First-principles data

According to HSE06+BSE, Zr3TiO8 (P-43m) has a binding energy of the lowest direct exciton of 0.575 eV, an energy of the lowest bright exciton of 4.611 eV and a refractive index at 589 nm with excitons of 2.358.
At the LDA level, monoclinic TaRbOI4 (No. 5) (remark: doubtful) shows an energy of formation of -1.60 eV/atom.
At the PBEsol level, tetragonal Al3MgBa (No. 119) shows a phonon-limited resistivity at 300 K of 21.9 μΩ cm.
Measurements on Sn (I41/amd) find a thermal conductivity of 0.666 W/(cm K) (300 K, high-purity). According to r2SCAN, monoclinic Sn (No. 12) (remark: metallic, and in good metals electrons carry most of the heat; the lattice part leaves out scattering by electrons, so may be too high) has a lowest optical phonon at the zone centre (negative if imaginary) of 27.99 cm⁻¹, a mean lattice thermal conductivity at 300 K of 7.319 W/(m K) and a mean lattice thermal conductivity at 300 K with a single isotope of each element of 7.522 W/(m K).
At the MS-PBEl level, rhombohedral Ga3RuMg2 (No. 166) shows a density of states within about 0.2 eV of the Fermi level of 0.371 states/eV per atom.
At the PBEsol level, BaZnCuSi (R3m) shows an elastic Debye temperature of 273.3 K.
At the MS1 level, TiTaCo2Si2 (Amm2) (-2.4% biaxial strain in the (010) plane) shows a volume of 12.8 Å³/atom.
Measurements on unstrained BiAgCs2Cl6 (Fm-3m) find a volume of 31.43 Å³/atom (293 K, diffraction). According to r2SCAN, BiAgCs2Cl6 double perovskite (No. 225) (ε_biax = -0.8% in the (001) plane) has a volume of 31.3 Å³/atom.
At the G0W0+BSE level, monoclinic ScSeF (No. 12) (ε_biax = +1.5% in the (001) plane) shows a binding energy of the lowest direct exciton of 0.354 eV and a refractive index at 589 nm with excitons of 2.538.
According to LAK, rhombohedral AuRhLa2 (No. 160) has a volume of 30.1 Å³/atom.
At the r²SCAN+rVV10 level, TaNi6Sn (P4/mmm) shows a volume of 12.2 Å³/atom.
At the r²SCANh level, monoclinic ordered SrTa0.5Nb0.5F7 (No. 6) (ε_biax = -0.75% in the (001) plane) shows a calculated band gap of 6.49 eV.